Computed values

| Formula | Space group | Case | Method | Cell volume per atom [Å³ per atom] | expt. |
|---|---|---|---|---|---|
| ordered Hf1.5Zr0.5O | C2/m, #12 | - | r2SCAN meta-GGA | 15.4 | - |
| MgSc2HfO6 | R-3, #148 | - | vdW-DF3-opt2 | 12.1 | - |
| L10 CoPt | P4/mmm, #123 | -0.5% [001] uniaxial strain | optB88-vdW | 13.5 | unstrained CoPt (P4/mmm): volume 13.34 Å³/atom (diffraction) |
| CsCuAs | C2/m, #12 | - | DFT (PBEsol) | 30.0 | - |
| Hf3PtS6Se2 | P3m1, #156 | - | r²SCAN+rVV10 | 22.5 | - |
| Cs2CdSe2 | Ibam, #72 | - | r2SCAN meta-GGA | 39.1 | - |
| PtS | P42/mmc | - | DFT-LDA | 18.1 | volume 18.36 Å³/atom (diffraction) |
| Na6CrS4 | P6_3mc, #186 | FM spin arrangement | r2SCAN meta-GGA | 21.6 | - |
| Ti5Pd | P4/mmm, #123 | - | DFT (PBEsol) | 16.1 | - |
| LiLuCl4 | I4_1/a, #88 | - | DFT-LDA | 20.3 | - |
| PbSnS2 | P-1, #2 | - | rev-vdW-DF2 | 25.2 | - |
| Ti5ZnGa2 | I4/mmm, #139 | - | r2SCAN meta-GGA | 15.8 | - |
| chalcopyrite CuGaS2 | - | -1.2% biaxial strain parallel to (110) | DFT-LDA | 17.8 | unstrained CuGaS2 (I-42d): volume 18.72 Å³/atom (diffraction) |
| Ba2CuSi2O7 | P-42_1m, #113 | external pressure of 2 GPa | DFT (PBEsol) | 14.7 | Ba2CuSi2O7 (P-421m) at ambient pressure: volume 15.19 Å³/atom (diffraction) |
| ordered In0.2Al0.8P0.8As0.2 | R3m, #160 | - | PET-OMat-S (machine-learned potential) | 22.4 | - |
| Au2CuSb | P4/mmm, #123 | - | r2SCAN meta-GGA | 18.3 | - |
| Ti5Co2 | C2/c, #15 | -1% [010] uniaxial strain | DFT (PBEsol) | 14.8 | - |
| HfMo5 | Cmmm | - | HSEsol+SOC | 15.8 | - |
| wurtzite-derived BeSiN2 | - | -1.5% biaxial strain parallel to (010) | PET-MAD-S 1.6 (machine-learned potential) | 8.1 | unstrained BeSiN2 (Pna21): volume 8.36 Å³/atom (diffraction) |
| Sn2Ge | Fm-3m, #225 | - | rMS-RPBEl | 27.5 | - |
| Au3Cu2 | R-3m, #166 | - | DFT (PBEsol) | 15.1 | - |
| LaAlTeSe | Pm | - | r2SCAN meta-GGA | 27.5 | - |
| C3H20N4S10 | Fmm2, #42 | external pressure of 1.5 GPa | rVV10 | 12.5 | - |
| AlMo | C2/m | - | PBEsol+SOC | 15.0 | - |
| VSn2TaTe7Se | Pm, #6 | external pressure of 2 GPa | vdW-DF2 | 32.1 | - |
| NbNi4 | R-3m, #166 | - | PET-OMat-S (machine-learned potential) | 12.5 | - |
| ordered In0.6Al0.4As0.4Sb0.6 | Cm, #8 | - | HSE06 hybrid DFT | 29.9 | - |
| NbAg4 | I4/m, #87 | - | DFT (PBEsol) | 16.7 | - |
| Sr3VN3 | Cmcm | - | SevenNet-0+D3(BJ) (machine-learned potential) | 18.3 | - |
| TiCo6Si5 | Cmmm, #65 | - | PET-OMat-S (machine-learned potential) | 11.2 | - |
| Ti8MoWRh6 | I4/mmm | - | DFT (PBEsol) | 14.7 | - |
| PbSrSc4O8 | P-31m, #162 | - | DFT (PBEsol) | 16.3 | - |